{"formula": "Ag2PdH4", "sg": "I4/mmm", "xc": "GGA-PBE", "remark": "without LO-TO splitting", "highest zone-center phonon frequency [cm-1]": 1671}
{"formula": "3C-GaP", "observed": "highest zone-centre phonon 367 cm⁻¹ (zinc blende, Raman spectroscopy)", "xc": "PBE+D3", "remark": "without LO-TO splitting", "highest zone-center phonon frequency [cm-1]": 352}
{"formula": "AgSn2", "sg": "Fm-3m", "xc": "PET-OMat-S (machine-learned potential)", "remark": "without LO-TO splitting", "highest zone-center phonon frequency [cm-1]": 110}
{"formula": "TaSe2", "sg": "P63/mmc", "case": "cell parameters taken from TaS2", "xc": "PBE+D3(BJ)", "remark": "without LO-TO splitting", "highest zone-center phonon frequency [cm-1]": 305}
{"formula": "CdInAlO4", "sg": "R3m", "xc": "MACE-MPA-0 (machine-learned potential)", "remark": "without LO-TO splitting", "highest zone-center phonon frequency [cm-1]": 635}
{"formula": "TlBr", "case": "sheet, +0.8% biaxial strain in its plane", "xc": "DFT-LDA", "remark": "without LO-TO splitting", "highest zone-center phonon frequency [cm-1]": 121}
{"formula": "rocksalt NbN", "xc": "GGA-PBE", "remark": "without LO-TO splitting", "highest zone-center phonon frequency [cm-1]": 374}
{"formula": "InAl11", "sg": "Amm2", "xc": "PET-OMat-S (machine-learned potential)", "remark": "without LO-TO splitting", "highest zone-center phonon frequency [cm-1]": 296}
{"formula": "Al2PN", "sg": "P-4m2", "xc": "GGA-PBE", "remark": "without LO-TO splitting", "highest zone-center phonon frequency [cm-1]": 509}
{"formula": "CuSnAl", "sg": "Fmmm", "xc": "PET-MAD-S 1.6 (machine-learned potential)", "remark": "without LO-TO splitting", "highest zone-center phonon frequency [cm-1]": 233}
{"formula": "Zr4Nb3N7", "sg": "C2/m", "xc": "PET-MAD-S 1.6 (machine-learned potential)", "remark": "without LO-TO splitting", "highest zone-center phonon frequency [cm-1]": 543}
{"formula": "CuAl2", "sg": "Fm-3m", "case": "cell parameters taken from PtAl2", "xc": "PET-MAD-S 1.6 (machine-learned potential)", "remark": "without LO-TO splitting", "highest zone-center phonon frequency [cm-1]": 242}
{"formula": "Ge2HfTiO6", "sg": "Fm-3m", "xc": "MACE-MPA-0 (machine-learned potential)", "remark": "without LO-TO splitting", "highest zone-center phonon frequency [cm-1]": 850}
{"formula": "MoTe2", "case": "freestanding sheet, uniaxial ΔL/L_0 = +0.8% along the in-plane direction orthogonal to a shortest lattice vector", "xc": "DFT-LDA", "remark": "without LO-TO splitting", "highest zone-center phonon frequency [cm-1]": 295}
{"formula": "2H-ScCuO2", "sg": "P63/mmc", "case": "+1.6% biaxial strain in the (0001) plane", "xc": "GGA-PBE", "remark": "without LO-TO splitting", "highest zone-center phonon frequency [cm-1]": 708}
{"formula": "hexagonal diamond Sn", "sg": "P63/mmc", "observed": "Sn (beta-Sn, body-centred tetragonal, I41/amd): highest zone-centre phonon 125.1 cm⁻¹ (300 K, Raman scattering)", "xc": "optB88-vdW", "remark": "without LO-TO splitting", "highest zone-center phonon frequency [cm-1]": 184}